Simulation summary

Within r²SCAN+rVV10, ZnSb (zinc monoantimonide) [P4/nmm, No. 129] is found to have a cell volume per atom of 23.0 Å^3/atom. Experimentally, ZnSb (Pbca) has a volume of 24.41 Å³/atom (diffraction). CeMgF6 [Fm-3m] was studied in hybrid DFT (HSE06), where its calculated E_gap equals 5.25 eV. Within DFT (r2SCAN), NaO5OsSi [C2/c, No. 15] is found to have a formation energy of -2.04 eV atom⁻¹. Within r²SCAN+rVV10, S4SeSr2V [P-1, No. 2] is found to have a density of 3.61 g cm⁻³, a decomposition energy (negative if stable) of 39 meV per atom and a crystal binding energy relative to isolated atoms of 4.58 eV atom⁻¹. Within r²SCAN+rVV10, VCl2 (vanadium(II) chloride) [Pnnm, No. 58] is found to have a density of 3.29 g cm⁻³, a decomposition energy (negative if stable) of 23 meV per atom and a crystal binding energy relative to isolated atoms of 4.27 eV atom⁻¹. In experiments on VCl2 (P-3m1), the cohesive energy is 3.98 eV per atom (heats of formation). In experiments on VCl2 (hexagonal, P-3m1), the density is 3.09 g/cm³. Li2Sr intermetallic [Fd-3m, No. 227] was studied in DFT (r2SCAN), where its magnetic moment per atom equals 0.00 μB per atom. Within DFT (r2SCAN), FeCoRuGe [F-43m] is found to have a magnetic moment per atom of 1.25 μB per atom. Experimentally, FeCoRuGe (F-43m) has a saturation moment per atom of 1.25 μB (5 K, isothermal magnetisation). MgCN2 (magnesium cyanamide) [R-3m, No. 166] was studied in DFT-PBE, where its calculated E_gap equals 3.77 eV. Th3O4S2 [I4/mmm] was studied in r²SCAN+rVV10, where its cell volume per atom equals 16.6 Å^3/atom. Li3VO4 (lithium orthovanadate) [P-43n, No. 218] was studied in DFT (r2SCAN), where its formation energy equals -2.42 eV atom⁻¹. C6Cl4N4 [C2/m, No. 12] was studied in r²SCAN+D4, where its calculated E_gap equals 2.57 eV. Within DFT (r2SCAN), NiBe2B3 [P21/m] is found to have a density of 4.06 g cm⁻³, a decomposition energy (negative if stable) of 156 meV per atom, a crystal binding energy relative to isolated atoms of 5.20 eV atom⁻¹ and a DOS at EF of 0.18 per eV per atom. LiGaH4 [I-4] was studied in DFT (r2SCAN), where its formation energy equals -0.14 eV atom⁻¹. Br2Cs2I4Ti [I4/mmm, No. 139] was studied in r²SCAN+rVV10, where its density equals 4.65 g cm⁻³ and its crystal binding energy relative to isolated atoms equals 3.16 eV atom⁻¹. Within DFT (r2SCAN), MnCoNi2 intermetallic [P4/mmm, No. 123] is found to have a formation energy of -0.13 eV atom⁻¹. Within hybrid DFT (HSE06), SrAl2S4 (strontium thioaluminate) [I-4, No. 82] is found to have a calculated E_gap of 5.04 eV. BrGaS [P3m1, No. 156] was studied in r²SCAN+rVV10, where its formation energy equals -0.86 eV atom⁻¹. (H3O)Cl5 [Cm] was studied in r²SCAN+D4, where its magnetic moment per atom equals 0.00 μB per atom. Tl3AgSe2 [P21/m] was studied in DFT (r2SCAN), where its magnetic moment per atom equals 0.00 μB per atom. elpasolite CrF6KRb2 was studied in DFT-PBE, where its cell volume per atom equals 18.0 Å^3/atom. Experiment gives CrF6KRb2 (Fm-3m) a volume of 17.14 Å³/atom (diffraction). the magnesium iron oxide Mg3Fe3O8 [C2/m, No. 12] was studied in r²SCAN+U, where its maximum on-site magnetic moment equals 3.74 μ_B, its saturation magnetic polarisation Js equals 0.00 T and its E(lowest non-FM order) − E(FM) equals -77 meV per magnetic atom. Bi2Ge2AsTe5 [R-3m] was studied in r²SCAN+D4, where its formation energy equals -0.10 eV atom⁻¹. CrPt intermetallic [P63/mmc, No. 194] was studied in DFT (r2SCAN), where its formation energy equals -0.25 eV atom⁻¹. PaSb2 (protactinium diantimonide) [P4/nmm, No. 129] was studied in r²SCAN+rVV10, where its cell volume per atom equals 27.0 Å^3/atom.